compound & space group & system & functional & volume per atom [A^3/atom] & observed \\
\hline
ReMoS$_4$ & C2/m & -1% uniaxial strain along [001] & r2SCAN+D3(BJ) & 18 & - \\
Ru$_2$CaP$_2$ & I4/mmm & - & PET-OMat-S (machine-learned potential) & 16 & - \\
MoTaS$_4$ & P$\bar{6}$m2 & - & PBE+D3(BJ) & 18 & - \\
Ge$_2$Ga$_2$Te$_5$ & Cm & - & optB88-vdW & 30 & - \\
Ga$_3$Ni$_5$ & Cmmm & - & GGA-PBE & 12 & volume 11.92 Å³/atom (diffraction) \\
Al$_4$TaW & Imma & - & MACE-MPA-0 (machine-learned potential) & 15 & - \\
AlNiIrPt & R3m & - & SevenNet-l3i5 (machine-learned potential) & 14 & - \\
ordered Ta$_{0.75}$Nb$_{0.25}$C & C2/m & -0.5% uniaxial strain along [001] & PET-OMat-S (machine-learned potential) & 11 & - \\
L10 GaMn & - & - & r²SCAN & 14 & - \\
ordered Hf$_{0.25}$Zr$_{0.75}$S$_2$ & P1 & -1.6% uniaxial strain along [100] & GGA-PBE & 21 & - \\
Sb$_2$Te & Cmce & at 6 GPa & PET-OMat-S (machine-learned potential) & 27 & - \\
Zn$_3$SnSe$_2$Te$_2$ & Pm & - & rev-vdW-DF2 & 24 & - \\
SiGe & Imm2 & +0.8% uniaxial strain along [100] & GFN1-xTB (tight binding) & 23 & - \\
SnHfS$_4$ & C2/m & - & PBE+D3(BJ) & 22 & - \\
Al & I$\bar{4}$3d & - & LDA & 17 & Al (Fm-3m): volume 16.60 Å³/atom (diffraction) \\
SnTiPb$_2$O$_6$ & P4/mmm & - & GGA-PBEsol & 13 & - \\
ordered WGe$_{0.5}$Si$_{1.5}$ & Pm & - & SevenNet-l3i5 (machine-learned potential) & 14 & - \\
ZrBaO$_2$Se & P4/mmm & at 2.5 GPa & PET-MAD-S 1.6 (machine-learned potential) & 19 & - \\
SnGeO2 & I4mm & - & r2SCAN+rVV10 & 15 & - \\
ordered GeS$_{0.25}$Se$_{0.75}$ & Pm & - & rev-vdW-DF2 & 23 & - \\
Cd$_2$MgO$_3$ & P3m1 & at 16 GPa & GGA-PBEsol & 13 & - \\
Lu$_2$AsPO$_8$ & I$\bar{4}$m2 & +1.6% biaxial strain in the (100) plane & SevenNet-0+D3(BJ) (machine-learned potential) & 12 & - \\
MoSSe & P-6m2 & - & PBE+D3(BJ) & 18 & - \\
Ti$_2$CaSrO$_6$ & P4/mmm & - & SevenNet-l3i5 (machine-learned potential) & 12 & - \\